tetragonal FeRuSr$_{2}$O$_{6}$ (P4/mmm, tetragonal)
functional: PBE
density of electronic states g(E) within roughly 0.2 eV on either side of the Fermi level: 0.409 states/eV per atom
maximum site-projected spin moment: 3.184 Bohr magnetons

cubic TiZrSr$_{2}$O$_{6}$ (Fm-3m, cubic)
functional: PBE
mean atomic volume: 13.3 A^3/atom

rhombohedral GeSi$_{2}$N$_{4}$ (R3m, rhombohedral), +2.4% uniaxial strain along [1-100], other dimensions held
functional: CHGNet 0.3.0 (machine-learned potential)
energy relative to the unstrained structure: 6.548 meV atom⁻¹
uniaxial stress σ (positive in tension): 9.194 GPa

cubic SnSrO$_{3}$, +2% uniaxial strain along [111]
functional: TPSS
energy relative to the unstrained structure: 3.449 meV atom⁻¹
uniaxial stress σ (positive in tension): 4.147 GPa

Sb$_{2}$Te$_{3}$, two-dimensional structure
functional: r2SCAN
mean 2D Young's modulus: 61.95 N/m

orthorhombic Sn$_{4}$ZnCuO$_{10}$ (Amm2, orthorhombic)
functional: MACE-MPA-0 (machine-learned potential)
mean atomic volume: 13.6 A^3/atom

D022 Ga$_{3}$Ta
functional: TPSS
mean atomic volume: 15.6 A^3/atom
experiment: volume 16.05 Å³/atom (diffraction)

cubic InCa (Pm-3m, cubic), +1% uniaxial strain along [111]
functional: LAK
density of electronic states g(E) within roughly 0.2 eV on either side of the Fermi level: 0.432 states/eV per atom
average Fermi velocity: 9.789 10⁵ m/s

rhombohedral ordered ZnS$_{0.6}$Te$_{0.4}$ (R3m, rhombohedral)
functional: PBEsol
calculated electronic band gap: 0.15 eV

LiBiSe2 (P4mm)
functional: PBE+D3
directionally averaged hole effective mass (harmonic mean): 0.166 mₑ

trigonal ordered Sc$_{0.5}$Al$_{0.5}$N (P3m1, trigonal), at 15 GPa
functional: PBEsol
remark: doubtful
static dielectric constant ε$_{0}$: 36.7

hexagonal Al$_{2}$MnCa$_{3}$Si$_{3}$ (P6$_{3}$/mmc, hexagonal)
functional: PBE
mean atomic volume: 22.2 A^3/atom